Simulation summary

## PdAgGa2 [P4/mmm]
r²SCAN+SOC results
DOS near E_F (about ±0.2 eV): 0.272 states/eV per atom

## Au4Ge [P4/nbm]
r²SCAN+SOC results
DOS near E_F (about ±0.2 eV): 0.228 states/eV per atom

## Cr₄Mo₃ [C2/m], +2.25% biaxial strain in the (001) plane
M06-SX results
DOS near E_F (about ±0.2 eV): 0.401 states/eV per atom

## Ca2MgAuN [P4/mmm]
optB86b-vdW results
DOS near E_F (about ±0.2 eV): 0.542 states/eV per atom

## CaYSe₂ [R-3m], +3% biaxial strain in the (0001) plane
r²SCAN results
DOS near E_F (about ±0.2 eV): 0.408 states/eV per atom
average Fermi velocity: 5.847 10⁵ m/s
total energy per atom referenced to zero strain: 14.79 meV per atom
direction-averaged in-plane stress σ_ip (positive for tension): 3.116 GPa

## UCu₅ [F-43m]
r²SCAN results
DOS near E_F (about ±0.2 eV): 1.523 states/eV per atom

## Ir₂CuAl₄ [R-3m], +1.5% biaxial strain in the (0001) plane
DFT-LDA results
DOS near E_F (about ±0.2 eV): 0.251 states/eV per atom

## ZrIr2Si [Cmcm], -2.25% biaxial strain in the (010) plane
GGA-PBEsol results
DOS near E_F (about ±0.2 eV): 0.560 states/eV per atom
total energy per atom referenced to zero strain: 23.60 meV per atom
direction-averaged in-plane stress σ_ip (positive for tension): -11.05 GPa

## gamma-titanium monoaluminide, +2.25% uniaxial strain along [110]
GGA-PBEsol results
DOS near E_F (about ±0.2 eV): 0.932 states/eV per atom
average Fermi velocity: 3.590 10⁵ m/s
total energy per atom referenced to zero strain: 2.933 meV per atom
longitudinal stress in uniaxial tension (+) or compression (−): 2.844 GPa

## ZrTaSnSe₆ [Cm]
HSE results
DOS near E_F (about ±0.2 eV): 0.197 states/eV per atom

## CdHf₂Mo [P4/mmm]
vdW-DF-C09 results
DOS near E_F (about ±0.2 eV): 0.754 states/eV per atom
average Fermi velocity: 3.804 10⁵ m/s

## D0a NbNi₃, +1.5% shear strain between [010] and [100]
r²SCAN results
DOS near E_F (about ±0.2 eV): 0.619 states/eV per atom
total energy per atom referenced to zero strain: 0.521 meV per atom
shear stress: 0.891 GPa

## LaZnSi2 [P21/m], +1.5% uniaxial strain along [100], other dimensions held
BEEF-vdW results
DOS near E_F (about ±0.2 eV): 0.374 states/eV per atom
total energy per atom referenced to zero strain: 1.314 meV per atom
longitudinal stress in uniaxial tension (+) or compression (−): 1.466 GPa

## TaCu₅ [P4/mmm]
GGA-PBEsol results
DOS near E_F (about ±0.2 eV): 0.492 states/eV per atom

## PdNiSn₄ [P4/mmm], +0.75% uniaxial strain along [001]
DFT-LDA results
DOS near E_F (about ±0.2 eV): 0.430 states/eV per atom

## Sc6CoSe2 [P-62m]
mBEEF results
DOS near E_F (about ±0.2 eV): 1.134 states/eV per atom

## Co5PdNi2 [R3m], at 5 GPa
SOGGA results
DOS near E_F (about ±0.2 eV): 1.187 states/eV per atom
spin polarization ratio near the Fermi energy: -72.46 %
largest on-site spin moment: 1.720 μB

## Nb2S2SeTe, sheet
HSE results
DOS near E_F (about ±0.2 eV): 0.379 states/eV per atom

## Nb₅Se₂ [I4/mmm]
optB88-vdW results
DOS near E_F (about ±0.2 eV): 0.797 states/eV per atom

## Ti₂GaC MAX phase, +3% biaxial strain in the (11-20) plane
r²SCAN results
DOS near E_F (about ±0.2 eV): 0.330 states/eV per atom
total energy per atom referenced to zero strain: 24.30 meV per atom
direction-averaged in-plane stress σ_ip (positive for tension): 9.214 GPa

## NbTa₃B₄ [Pmm2]
HSE results
DOS near E_F (about ±0.2 eV): 0.180 states/eV per atom

## Ag₇Pb₃ [C2/m], at 2.5 GPa
GGA-PBEsol results
DOS near E_F (about ±0.2 eV): 0.302 states/eV per atom

## Co2PtNi [Pmma], at 8 GPa
rMS-RPBEl results
DOS near E_F (about ±0.2 eV): 0.820 states/eV per atom
spin polarization ratio near the Fermi energy: -51.25 %
largest on-site spin moment: 1.877 μB

## Fe₂Pd₃Ni₃ [Pmmm]
PBEsol+SOC results
DOS near E_F (about ±0.2 eV): 0.808 states/eV per atom
largest on-site spin moment: 3.066 μB
magnitude of the largest atomic orbital magnetic moment: 0.064 μB

## HfSnS3Se [Cm], -0.8% uniaxial strain along [010]
DFT-LDA results
DOS near E_F (about ±0.2 eV): 0.176 states/eV per atom

## NpS [Pm-3m]
PBEsol+SOC results
DOS near E_F (about ±0.2 eV): 2.195 states/eV per atom
largest on-site spin moment: 3.810 μB
magnitude of the largest atomic orbital magnetic moment: 2.647 μB
experimental value: NpS (Fm-3m): ordered moment 0.9 μB (for Np)

## Mn₂CoN [P-6m2], on the lattice of Mn2IrN
GGA-PBEsol results
DOS near E_F (about ±0.2 eV): 1.072 states/eV per atom
average Fermi velocity: 2.092 10⁵ m/s
spin polarization ratio near the Fermi energy: 24.56 %
largest on-site spin moment: 1.386 μB

## ScTiMn₄ [F-43m], spins parallel
BLYP results
DOS near E_F (about ±0.2 eV): 1.179 states/eV per atom
spin polarization ratio near the Fermi energy: 47.09 %
largest on-site spin moment: 0.665 μB

## Cu₂HgPbSeTe₃ [Cm]
N12 results
DOS near E_F (about ±0.2 eV): 0.251 states/eV per atom

## MoCr₃Al₂C₂ [P3m1], -0.5% biaxial strain in the (10-10) plane
r²SCAN+SOC results
DOS near E_F (about ±0.2 eV): 0.662 states/eV per atom

## KFe₂S₂ [I4/mmm]
GGA-PBEsol results
DOS near E_F (about ±0.2 eV): 0.362 states/eV per atom

## NbSn₂S₆ [C2/m]
TM results
DOS near E_F (about ±0.2 eV): 0.218 states/eV per atom